Q: What does AM05 give for trigonal ScAl2N3 in P3m1 (uniaxial [1-100] strain of +4.5%)?
A: The calculated minimum direct band gap is 3.136 eV.

Q: What does HSE06@PBE give for alpha-quartz-type GaAsO4 in P3121 (-1.6% uniaxial strain along [11-20])?
A: The calculated minimum direct band gap is 5.188 eV.

Task: estimate the r²SCAN+D3(BJ) result for trigonal Ga3InSe2S2 in P3m1.
Answer: calculated minimum direct band gap 1.403 eV

Task: estimate the HSE06@PBE result for monoclinic Zn2Be2STe3 in Cm (+2% equibiaxial strain in (001)).
Answer: calculated minimum direct band gap 2.054 eV

Q: What does PBE0@PBE give for rhombohedral double perovskite TaBiBa2O6?
A: The calculated minimum direct band gap is 4.385 eV.
Experimentally, TaBiBa2O6 (R-3) has a band gap of 3.2 eV (film, 40 nm, optical absorption).

Q: What does GGA-PBEsol give for HfZrSi2O8 in Pmm2?
A: The calculated minimum direct band gap is 1.522 eV.

Task: estimate the GGA-PBE result for Ga5AlAs6 in Pmm2.
Answer: calculated minimum direct band gap 0.740 eV

Q: What does GGA-PBEsol give for trigonal AlBN2 in P3m1 (external pressure of 4 GPa)?
A: The calculated minimum direct band gap is 5.117 eV.

Q: What does HSE06@PBE give for orthorhombic ZnCdSSe in Pmm2 (-1% equibiaxial strain in (010))?
A: The calculated minimum direct band gap is 1.753 eV.
In experiments on Cd0.5Zn0.5S0.5Se0.5 (wurtzite, P63mc), the band gap is 2.43 eV (film, 300 K, optical transmission).

Q: What does GGA-PBE give for InS in P63/mmc (started as P63/mmc)?
A: The calculated minimum direct band gap is 0.816 eV.
When InS (β, orthorhombic) is measured, the smallest direct gap is 2.58 eV.

Q: What does HSE give for cubic strontium titanate (+0.8% equibiaxial strain in (001))?
A: The calculated minimum direct band gap is 3.593 eV.
In experiments on unstrained SrTiO3 (cubic perovskite, Pm-3m), the smallest direct gap is 3.75 eV.

Q: What does DFT-LDA give for hexagonal MoW3S8 in P-6m2 (+1.5% equibiaxial strain in (0001))?
A: The calculated minimum direct band gap is 1.348 eV.
As measured, Mo0.25W0.75S2 (alloy, P63/mmc) has an optical gap of 1.9 eV (1 layer, reflectance contrast at room temperature).

Task: estimate the GW (G0W0@PBE) result for Sc2YInO6 in R3.
Answer: calculated minimum direct band gap 5.170 eV

Task: estimate the GGA-PBEsol result for 39R-silicon carbide in R3m.
Answer: calculated minimum direct band gap 2.833 eV
When SiC (3C, F-43m) is measured, the smallest direct gap is 6.0 eV (298 K).

Task: estimate the r²SCAN result for Ge3Si3N8 in Pm.
Answer: calculated minimum direct band gap 3.875 eV

Task: estimate the HSE06@PBE result for rhombohedral Zn2NaBO3F2 in R-3c (external pressure of 5 GPa).
Answer: calculated minimum direct band gap 5.521 eV

Task: estimate the GGA-PBE result for trigonal AlGa2PAs2 in P3m1.
Answer: calculated minimum direct band gap 0.768 eV

Task: estimate the GGA-PBEsol result for rock-salt InN in Fm-3m (-2.25% biaxial strain in the (001) plane, other dimensions held).
Answer: calculated minimum direct band gap 1.284 eV
In the lab, unstrained InN (wurtzite, P63mc) shows a band gap of 0.67 eV (300 K).

Task: estimate the SCAN result for a 2D slab of Ge2PBr (uniaxial Δa/a0 = +1.2%, with a the shortest lattice vector).
Answer: calculated minimum direct band gap 1.357 eV

Task: estimate the PBE0 result for trigonal Hf2ZrS4Se2 in P3m1 (+1% equibiaxial strain in (0001)).
Answer: calculated minimum direct band gap 2.754 eV

Task: estimate the HSE06@PBE result for rhombohedral TaNaN2 in R-3m (+4.5% equibiaxial strain in (0001)).
Answer: calculated minimum direct band gap 2.978 eV

Q: What does GGA-PBEsol give for Al2PAs in R3m?
A: The calculated minimum direct band gap is 2.123 eV.

Q: What does GGA-PBEsol give for La2YScO6 in P3m1?
A: The calculated minimum direct band gap is 3.595 eV.

Q: What does HSE06@PBE give for orthorhombic Al4P3As in Amm2?
A: The calculated minimum direct band gap is 2.155 eV.

Task: estimate the GW (G0W0@PBE) result for trigonal GaYN2 in P3m1 (in the InGaN2 lattice).
Answer: calculated minimum direct band gap 2.491 eV

Task: estimate the GW (G0W0@LDA) result for tetragonal ZnMgO2 in P-4m2.
Answer: calculated minimum direct band gap 3.942 eV
In the lab, ZnMgO2 (alloy, P63mc) shows a band gap of 4.5 eV (film).

Task: estimate the HSE06@PBE result for orthorhombic Ca2Cs2Cl5Br in Cmmm.
Answer: calculated minimum direct band gap 6.405 eV

Q: What does HSE06@PBE give for tetragonal potassium bifluoride (uniaxial [100] strain of -0.75%)?
A: The calculated minimum direct band gap is 9.114 eV.

Task: estimate the HSE result for trigonal sodium gallate in P3m1 (in the CuGaO2 lattice).
Answer: calculated minimum direct band gap 1.894 eV

Task: estimate the HSE06@PBE result for monoclinic W2ZnCdO8 in P2 (uniaxial [001] strain of +1.6%).
Answer: calculated minimum direct band gap 4.694 eV

Q: What does r²SCAN give for tetragonal hafnium germanate in I41/a (uniaxial [110] strain of +1.5%)?
A: The calculated minimum direct band gap is 5.032 eV.

Task: estimate the HSE06@PBE result for monoclinic ZnCdTe2 in Cm (-1.5% equibiaxial strain in (001)).
Answer: calculated minimum direct band gap 1.638 eV